Crystal  Space group  System  Functional  Remark  Result  experiment
Ba₃Dy₂P₄S₁₆  Pbcn  geometry optimized with r2SCAN  DD-r2SCANH  4f levels left out  calculated E_gap 4.08 eV  -
CaC2-type KO₂  -  -  revPBE+D3  -  O spin moment 0.32 Bohr magnetons  -
BaO₉Te₄  C2/c  r2SCAN-D4 optimized structure  r²SCAN  -  high-frequency dielectric constant 4.15  -
CeClO₄W  Pc  geometry: r2SCAN+U  HISS  -  calculated direct gap Eg^dir 4.07 eV  -
α-PdSn₂  -  -  GGA-PBEsol  -  V/N 21.4 A^3/atom  volume 21.37 Å³/atom (diffraction)
TiRh3  Pm-3m  -  GGA-PBEsol  -  V/N 13.7 A^3/atom  volume 13.96 Å³/atom (diffraction)
spinel Fe₂O₄Zn  -  -  r²SCAN  -  G (polycrystalline average) 70.7 GPa; isotropic modulus of elasticity E 188 GPa; Poisson coefficient ν in the isotropic approximation 0.329; elastic modulus C11 249 GPa; elastic modulus C12 150 GPa; elastic modulus C13 150 GPa  shear modulus 62.5 GPa (single crystal, Hill average of ultrasonic elastic constants of Watanabe et al.), C11 233.8 GPa (single crystal, 0 K, ultrasound velocity), C12 148.4 GPa (ultrasonic phase comparison)
Be₄H₂O₉Si₂  Cmc2₁  -  BLYP  -  heat of formation -2.60 eV/atom  -
orthorhombic perovskite AgNbO₃  Pbcm  -  r2SCANh  -  V/N 12.2 A^3/atom  volume 12.15 Å³/atom (292 K, diffraction)
Cr₂O₃  R3̄c  -  PBE+U  the highest polar mode's  zone-center transverse-optic mode frequency ωTO 579 cm^-1  -
cubic perovskite BaO₃Zr  -  -  r2SCANh  -  highest Γ-point phonon frequency including LO-TO splitting 700 cm^-1  -
sulvanite-type Cu₃NbS₄  -  -  revTPSS  -  heat of formation -0.51 eV/atom  -